| formula | space group | case | theory | result | observed |
|---|---|---|---|---|---|
| ordered Ta1.5Nb1.5RuC2 | P-3m1 | -1% uniaxial strain along [1-100] | PBE | a-axis length 3.105 Å; c 18.64 Å; calculated density 11.36 g/cm³; mean nearest-neighbour distance 2.273 Å; minimum first-shell distance around Ru 2.748 Å; longest Ru bond length in the first coordination shell 3.134 Å | - |
| HfPdSe4 | P2/m | +1% biaxial strain in the (100) plane | rev-vdW-DF2 | a-axis length 5.810 Å; unit-cell edge length b 3.790 Å; c 6.231 Å; calculated density 7.273 g/cm³; mean nearest-neighbour distance 2.592 Å; minimum first-shell distance around Hf 2.657 Å | - |
| InB3N2As2 | Pmm2 | at 4 GPa | rev-vdW-DF2 | a-axis length 3.278 Å; unit-cell edge length b 5.742 Å; c 5.791 Å; calculated density 4.953 g/cm³; mean nearest-neighbour distance 1.662 Å; average of the 2 shortest interatomic distances from the In site 1.981 Å | - |
| cobalt nickel silicide CoNi3Si8 | Pmmm | - | PBE | a-axis length 3.829 Å; unit-cell edge length b 5.401 Å; c 7.655 Å; calculated density 4.822 g/cm³; mean nearest-neighbour distance 2.327 Å; minimum first-shell distance around Si 2.315 Å | - |
| barium chromium oxide BaCr3O6 | C2/m | - | PBE+U | a-axis length 20.91 Å; unit-cell edge length b 3.936 Å; c 5.810 Å; β angle of the conventional unit cell 97.80 degrees | - |
| aluminum oxide Al2O3 | R3m | -2.4% uniaxial strain along [0001] | PBEsol | a-axis length 3.026 Å; c 16.87 Å; calculated density 3.796 g/cm³; mean nearest-neighbour distance 1.850 Å; minimum first-shell distance around Al 1.747 Å; longest Al bond length in the first coordination shell 1.985 Å | unstrained Al2O3 (phase not stated): density 3.97 g/cm³ (fibre) |
| cadmium aluminum indium telluride CdAlInTe4 | I-4 | at 2 GPa | PBEsol | a-axis length 6.014 Å; c 12.01 Å; calculated density 5.846 g/cm³; mean nearest-neighbour distance 2.663 Å; minimum first-shell distance around Cd 2.790 Å; longest Cd bond length in the first coordination shell 2.790 Å | - |
| intermetallic Nb2CuAl | Pmmm | +1% biaxial strain in the (001) plane | r2SCAN | a-axis length 2.863 Å; unit-cell edge length b 4.050 Å; c 5.492 Å; calculated density 7.206 g/cm³; mean nearest-neighbour distance 2.728 Å; minimum first-shell distance around Cu 2.746 Å | - |
| ordered Hf0.5Zr0.5SiO4 | I-4m2 | -3% biaxial strain in the (110) plane | PBEsol | a-axis length 6.613 Å; c 5.794 Å; calculated density 5.961 g/cm³; mean nearest-neighbour distance 1.701 Å; minimum first-shell distance around O 1.617 Å; longest O bond length in the first coordination shell 1.618 Å | - |
| Sr2IrVO6 | I4/m | - | r2SCAN | a-axis length 5.486 Å; c 7.847 Å; calculated density 7.232 g/cm³; mean nearest-neighbour distance 2.043 Å; minimum first-shell distance around Ir 2.026 Å; longest Ir bond length in the first coordination shell 2.029 Å | - |
| TaWSSe3 | Pm | +3% uniaxial strain along [100] | r2SCAN+D3(BJ) | a-axis length 5.974 Å; unit-cell edge length b 3.318 Å; c 12.79 Å; calculated density 8.303 g/cm³; mean nearest-neighbour distance 2.501 Å; minimum first-shell distance around W 2.428 Å | - |
| ordered Ta0.5Nb0.5Sb | Pc | - | PBEsol | a-axis length 5.232 Å; unit-cell edge length b 5.232 Å; c 6.585 Å; calculated density 10.39 g/cm³; mean nearest-neighbour distance 2.770 Å | - |
| intermetallic EuPtAl9 | P6_3/mmc | - | PBE+U | a-axis length 7.658 Å; c 8.200 Å | - |
| ordered In0.5Ga0.5P0.5As0.5 | P3m1 | - | PBEsol | a-axis length 4.062 Å; c 20.14 Å; calculated density 5.027 g/cm³; mean nearest-neighbour distance 2.453 Å | - |
| Co2Al3Sn | Fd-3m | - | PBE | a-axis length 11.29 Å | - |
| gadolinium aluminum oxide GdAlO3 | P3m1 | - | PBE+D3(BJ) | a-axis length 3.365 Å; c 6.276 Å; calculated density 6.265 g/cm³; mean nearest-neighbour distance 1.985 Å | GdAlO3 (perovskite, Pnma): density 7.44 g/cm³ |
| AlBN2 | P3m1 | - | PBEsol | a-axis length 2.851 Å; c 4.669 Å; calculated density 3.324 g/cm³; mean nearest-neighbour distance 1.641 Å; minimum first-shell distance around Al 1.802 Å; longest Al bond length in the first coordination shell 1.891 Å | - |
| intermetallic PrHfCo5 | P6_3/mmc | - | PBE | a-axis length 4.889 Å; c 20.09 Å | - |
| yttrium rhodium germanide YRh2Ge2 | I4/mmm | - | PBEsol | a-axis length 4.080 Å; c 10.26 Å; calculated density 8.554 g/cm³; mean nearest-neighbour distance 2.573 Å | a = 4.103, c = 10.207 Å (diffraction) |
| intermetallic VW3 | Cmmm | -1% biaxial strain in the (001) plane | PBEsol | a-axis length 3.080 Å; unit-cell edge length b 4.391 Å; c 8.799 Å; calculated density 16.81 g/cm³; mean nearest-neighbour distance 2.647 Å; minimum first-shell distance around W 2.635 Å | - |
| V2STe2 | P-6m2 | - | PBEsol | a-axis length 3.756 Å; c 8.705 Å; calculated density 6.076 g/cm³; mean nearest-neighbour distance 2.488 Å; minimum first-shell distance around S 2.168 Å; longest S bond length in the first coordination shell 2.168 Å | - |
| intermetallic LiMg2Pt | Fm-3m | +1% biaxial strain in the (111) plane | PBE | a-axis length 6.458 Å; calculated density 6.181 g/cm³; mean nearest-neighbour distance 2.770 Å; minimum first-shell distance around Li 2.771 Å; longest Li bond length in the first coordination shell 2.805 Å; lattice strain Δd/d0 of the (111) planes -0.414 % | - |
| palladium nickel germanide Pd5NiGe3 | Amm2 | - | r2SCAN | a-axis length 3.529 Å; unit-cell edge length b 11.44 Å; c 6.487 Å; calculated density 10.25 g/cm³; mean nearest-neighbour distance 2.463 Å; minimum first-shell distance around Ni 2.385 Å | - |
| tungsten sulfide WS2 | - | freestanding sheet | PBE | a-axis length 3.201 Å; unit-cell edge length b 5.722 Å; mean nearest-neighbour distance 2.427 Å; thickness between the outermost atoms 3.490 Å; minimum first-shell distance around W 2.404 Å; longest W bond length in the first coordination shell 2.777 Å | - |